Simulation summary

InSiTe3 in R-3; DFT-r2SCAN; r2SCAN electronic dielectric constant: 11.82
Ni2FeGe in P4/mmm; DFT-r2SCAN; V/N: 11.6 Å3/atom
ScZrSi4 in Amm2; DFT-r2SCAN; formation energy per atom: -0.60 eV atom⁻¹
RbKCl2 in Fm-3m; DFT-HSE06; theoretical direct band gap: 6.64 eV
C15 LaMg2 in Fd-3m; DFT-r2SCAN; V/N: 28.3 Å3/atom; vs experiment: volume = 28.27 Å³/atom (diffraction)
NiAs-type nickel antimonide; DFT-r2SCAN; electrical resistivity due to phonon scattering at room temperature in the direction of highest conductivity, calculated with r²SCAN: 7.65 μΩ·cm; ρ_max/ρ_min over crystal directions in r2SCAN: 1.3; electrical resistivity due to phonon scattering at 77 K, calculated with Ziman's formula and the r2SCAN functional: 1.41 μΩ·cm; temperature coefficient of the phonon-limited resistivity at room temperature in r2SCAN: 0.36 % per K; Drude mean free time of electrons at room temperature from the r2SCAN functional: 14.2 fs; plasma energy ħω_p (r2SCAN): 6.44 eV
LaNiAsN in P-6m2; DFT-r2SCAN; formation energy per atom: -0.75 eV atom⁻¹
Ga4GeSiTe2 in I-4; DFT-HSE06; theoretical band gap: 1.31 eV
wurtzite-derived Mg2SbN3; r2SCAN+rVV10; formation energy per atom: -0.55 eV atom⁻¹
KSnF3 in P-1; DFT-r2SCAN; theoretical band gap: 3.73 eV
K2Na2BeP2 in R-3m; DFT-r2SCAN; calculated density: 1.65 g cm⁻³; energy above the convex hull of competing phases: 27 meV per atom; cohesive energy Ec: 2.55 eV atom⁻¹
LaScGe in I4/mmm; r2SCAN+rVV10; ωp (maximum over directions): 2.38 eV; middle plasma frequency divided by the lowest: 1.7
Ta3Ni4P4 in Pm; DFT-r2SCAN; spin polarization P of the electric current (P < 0 for minority spin): 0.0 %; smallest principal plasma frequency: 2.06 eV; ωp (maximum over directions): 2.39 eV; ρλ figure of merit: 22.3 10⁻¹⁶ Ω m²; ρ0λ along the optimal transport axis: 19.2 10⁻¹⁶ Ω m²; resistivity × electron MFP, worst axis: 26.3 10⁻¹⁶ Ω m²
ScZnGa2 in P4/mmm; DFT-PBEsol; intrinsic resistivity at 300 K: 9.4 μΩ·cm
Nd3PaN4 in Pm-3m; r2SCAN+rVV10 (remark: 4f moments left out); net magnetic moment μ: 0.00 Bohr magnetons per atom
CaCuSb in P-62m; PBEsol, at 300 K with vibrations; atomic volume at room temperature with phonon contributions (PBEsol): 21.71 Å3/atom; vs experiment: CaCuSb (P63/mmc): volume = 23.29 Å³/atom (diffraction)
SbTeCl9 in P6_3; r2SCAN+D4; calculated density: 2.94 g cm⁻³; energy above the convex hull of competing phases: 7 meV per atom
CaCu5-type SrPt5; PBEsol with the coupling to phonons; Sommerfeld constant γ: 9.62 mJ/(mol K²)
CsAu2Ga in R-3m; DFT-r2SCAN; V/N: 29.9 Å3/atom
YPd2Al in Fm-3m; a learned potential, on a structure that the potential relaxed and DFT didn't; volume after relaxation with a machine-learning interatomic potential instead of DFT: 17.55 Å3/atom; formation energy from a machine-learning potential on its own relaxed structure without DFT relaxation: -0.890 eV atom⁻¹; MLIP energy above competing phases (MLIP-relaxed structure, no DFT relaxation): 96 meV per atom
AlSiCN in P3m1; DFT-r2SCAN; calculated density: 3.24 g cm⁻³; cohesive energy Ec: 6.10 eV atom⁻¹; density of states at the Fermi level: 0.024 per eV per atom
ScSI in Pmmn; DD-r2SCANH with spin-orbit coupling; DD-r²SCANH direct–fundamental gap difference Eg,dir − Eg: 0.14 eV
NiHg2In2 in Pn-3m; DFT-r2SCAN; formation energy per atom: -0.05 eV atom⁻¹
RhCdSb in F-43m; DFT-PBEsol; formation energy per atom: -0.23 eV atom⁻¹